DFT results

crystal & symmetry & case & theory & remark & result & measured \\
\hline
Au2(Se2O5)(SeO3)2 & C2/c, monoclinic & native O interstitial & r2SCAN with HSE06 band edges & - & zero-phonon energy for electron capture at a centre of charge +1 2.49 eV; dFC (electron capture, initial charge state +1) 2.13 eV & - \\
Cu2In2Te3S(110) surface & C2, monoclinic & terminated by Cu over Te, from the bulk band edges & r2SCAN+rVV10 & - & E_vac − E_VBM 5.0 eV & - \\
Ca2N & R-3m & - & r2SCAN+rVV10 & - & mean atomic volume 24 A^3/atom & volume 24.02 Å³/atom (298 K, diffraction) \\
Sr8Rh5(100) surface & Pm-3m, cubic & terminated by half a layer of Rh over 4 Sr & r2SCAN & - & isotropic part of the surface stress tensor (positive for tension) -1.2 N/m & - \\
theta-Al2O3 & C2/m, monoclinic & Si replacing Al & HSE06 & shallow levels aren't counted & maximum stable charge 1 e; most negative stable charge state -1 e & - \\
CdZnSe2(010) surface & Pmn21, orthorhombic & terminated by Zn over Se and, on the other side, terminated by CdSe over CdSe & r2SCAN+rVV10 & - & mean surface energy γ 0.48 J m-2; E − E_VBM of occupied surface states 0.12 eV; mean direction-averaged surface stress (tensile positive) 0.2 N/m & - \\
LiInP2O7(001) surface & P21, monoclinic & terminated by half a layer of O over PO, half a layer of O and O & r2SCAN & - & calculated surface gap 2.77 eV & - \\
Sc2GeTe4 & C2/m, monoclinic & Pm replacing Sc, growth conditions most conducive to defect formation & r2SCAN+rVV10 with HSE06 band edges & - & charge-state 0 formation energy (EF at the VB maximum) 0.56 eV & - \\
Sr2Bi2O2Se3 & C2/m, monoclinic & Bi vacancy defect & r2SCAN with HSE06 band edges & further charges may be stable & zero-phonon energy for electron capture at a centre of charge -2 1.02 eV; dFC (electron capture, initial charge state -2) 0.65 eV; average phonon energy for electron capture in charge state -2 27 meV; lower bound on the electron–phonon coupling strength (Huang–Rhys S) for electron capture at defect charge -2 24.3; classical energy barrier to non-radiative electron capture by the defect in charge state -2 0.05 eV & - \\
AlSiAsSe & P3m1, trigonal & - & r2SCAN+rVV10 & - & energy per unit area required to peel a layer from the bulk 15.4 meV/Å^2; energy of exfoliation 46 meV atom⁻¹; exfoliation energy E_exf referenced to a more stable stacking sequence 16.4 meV/Å^2; vacuum level difference between the two sides of the monolayer 0.77 eV & - \\
Heusler Co2FeSi(100) surface & - & terminated by half a layer of FeSi over 2 Co & r2SCAN & - & E_vac − EF 4.3 eV & - \\
ZrCo0.5Fe0.5Si & Pnma, orthorhombic & random substitutional alloy & r2SCAN & - & mean atomic volume 15 A^3/atom & - \\
La2NiRh2 & Cmce & (001) surface, ending in half a plane of La over Ni & r2SCAN & - & E_vac − EF 2.9 eV & - \\
ZnIn2Se2S2 & P1, triclinic & N replacing Se, Wyckoff site 1a, x = 0.13, y = 0.64, z = 0.73 & r2SCAN+rVV10 with HSE06 band edges & - & ε(0/-) − Ev 1.03 eV; Ec − ε(0/-) 1.15 eV & - \\
Cs2Ac2ZrSe6 & C2/m, monoclinic & Ac antisite on the Zr site & HSE06 & further charges may be stable & ε(+/-) − Ev 0.10 eV; Ec − ε(+/-) 2.59 eV & - \\
zinc-blende InP & - & Zn replacing In next to Be replacing In & HSE06 & the host may rearrange around Be_In–Zn_In(0) & binding energy (energy released on pairing) for Be_In⁻ + Zn_In⁻ + 2 h⁺ -> (Be_In-Zn_In)⁰ 0.46 eV & - \\
FeSi4P4 & P1, triclinic & P vacancy defect, Wyckoff site 1a, x = 0.76, y = 0.64, z = 0.56 & r2SCAN with HSE06 band edges & further charges may be stable & unpaired electron count at charge +1 0.00; unpaired electron count at charge 0 1; unpaired electron count at charge -2 1 & - \\
Cu2CdSiTe2S2 & Fmm2, orthorhombic & Mg replacing Cu & HSE06 & - & ε(+/0) − Ev 1.15 eV; Ec − ε(+/0) 0.02 eV & - \\
InTe & R-3m & Br on Te's site & r2SCAN+rVV10 with HSE06 band edges & - & ε(+/-) − Ev 0.77 eV; Ec − ε(+/-) 0.19 eV & - \\
CoBO3 & R-3c, rhombohedral & Si replacing B, in equilibrium with the host's decomposition products & r2SCAN with HSE06 band edges & - & charge-state +1 formation energy (EF at the VB maximum) 0.33 eV; charge-state 0 formation energy (EF at the VB maximum) 1.87 eV & - \\
Sc2W3Si4 & Pnma & neutral Si vacancy, site 4c at 0.3 0.25 0.14, Si-rich & r2SCAN & - & formation enthalpy 2.5 eV & - \\
SrCa2Zn4(101) surface & Immm, orthorhombic & terminated by Sr over Ca & r2SCAN & - & E_vac − EF 2.4 eV & - \\
Mg2Ti3O8 & P63mc, hexagonal & Al replacing Ti & r2SCAN with HSE06 band edges & further charges may be stable & unpaired electron count at charge 0 1; unpaired electron count at charge -1 0.00 & - \\
Al2AsP & P-4m2, tetragonal & O replacing P, growth conditions most conducive to defect formation & r2SCAN with HSE06 band edges & - & charge-state +1 formation energy (EF at the VB maximum) 1.33 eV; charge-state -1 formation energy (EF at the VB maximum) 4.55 eV & - \\